## CdIn2S4 in I-4, tetragonal
PET-OMAD-S (machine-learned potential) results
volume: 25.3 Å³/atom
lab value: CdIn2S4 (Fd-3m): volume = 22.48 Å³/atom (diffraction)

## Rb2ThPbSeS3 in Pm, monoclinic
hybrid DFT (HSE06) results
calculated band gap: 2.56 eV

## Ta4Cu3AgAl4 in P2/m, monoclinic
EAM (force field) results
remark: doubtful: it relaxed to a cell whose proportions differ from the given one's by over 8%
volume: 15.8 Å³/atom

## InAl2AsBi2 in P3m1, trigonal
hybrid DFT (HSE06) results
lowest optical phonon at the zone centre (negative if imaginary): 28.43 cm⁻¹

## Ba2Ag5BiSe6 in C2/m, monoclinic
DFT (PBEsol) results
hole mass (harmonic mean over directions): 0.761 m_e
shear modulus (Hill average): 19.12 GPa
Young's modulus (Hill average): 51.09 GPa
highest zone-centre vibration of the computed cell: 231.8 cm⁻¹
Poisson's ratio (Hill average): 0.336
longitudinal speed of sound in a polycrystal: 3.298 km/s

## CuAl2-type AgIn2, biaxial ε∥ = -4.5%, (110) plane
r²SCAN+D4+SOC results
volume: 21.2 Å³/atom
lab value: unstrained AgIn2 (I4/mcm): volume = 22.17 Å³/atom (diffraction)

## BaCaPdO4 in P2/m, monoclinic
MACE-MPA-0 (machine-learned potential) results
volume: 17.0 Å³/atom

## Hf4S5Se3 in Pm, monoclinic
rVV10 results
mean distance from the Hf site to its 6 nearest neighbours: 2.620 Å